{"formula": "trigonal SnSi5C6", "sg": "P3m1", "xc": "GFN1-xTB (tight binding)", "electron effective mass [mₑ]": 0.77}
{"formula": "HfSSe", "case": "sheet, +1.6% uniaxial strain along a shortest lattice vector", "xc": "SevenNet-0 (machine-learned potential)", "remark": "without LO-TO splitting", "ω_max(Γ) [cm⁻¹]": 298}
{"formula": "tetragonal Sr2ScNbO6", "sg": "P4/mmm", "xc": "PBEsol", "volume per atom [Å3/atom]": 13.1}
{"formula": "orthorhombic ordered Hf0.6Zr0.4N", "sg": "Immm", "xc": "PBE", "formation energy from the elements [eV per atom]": -1.74}
{"formula": "monoclinic ordered In0.25Al0.75Sb", "sg": "Pm", "xc": "revPBE", "theoretical energy band gap [eV]": 0.77}
{"formula": "tetragonal YAu4Al8", "sg": "I4/mmm", "xc": "revTPSS", "density of states N(E) averaged over approximately E_F ± 0.4 eV [states/eV per atom]": 0.343}
{"formula": "tetragonal yttrium orthotantalate", "sg": "P-4m2", "case": "under 3 GPa", "xc": "PBE", "volume per atom [Å3/atom]": 11.5, "experiment": "YTaO4 (P2/c) at ambient pressure: volume 12.22 Å³/atom (diffraction)"}
{"formula": "rhombohedral ordered Sn0.125Ge0.125Si0.75", "sg": "R3m", "xc": "r2SCAN", "G_Hill [GPa]": 58.79, "E_VRH [GPa]": 143.2, "C11 [GPa]": 169.9, "C12 [GPa]": 46.34, "C13 [GPa]": 37.69}
{"formula": "cubic vanadium(IV) carbide", "xc": "r2SCAN+rVV10", "volume per atom [Å3/atom]": 8.9, "experiment": "volume 9.14 Å³/atom (diffraction)"}
{"formula": "trigonal Hg6S3Te2Se", "sg": "P31m", "xc": "revTPSS", "remark": "doubtful: it includes the strain energy of another functional's geometry", "formation energy from the elements [eV per atom]": -0.07}
{"formula": "tetragonal ThPt2Si2", "sg": "I4/mmm", "case": "-2.4% equibiaxial strain in (100)", "xc": "r2SCAN", "density of states N(E) averaged over approximately E_F ± 0.2 eV [states/eV per atom]": 0.425, "ΔE vs. the undeformed cell [meV atom⁻¹]": 20.26, "⟨σ_∥⟩ (tension positive) [GPa]": -7.805}
{"formula": "rutile tin(IV) oxide", "xc": "MACE-MPA-0 (machine-learned potential)", "energy per atom referenced to the P6422 structure [meV atom⁻¹]": -388.3}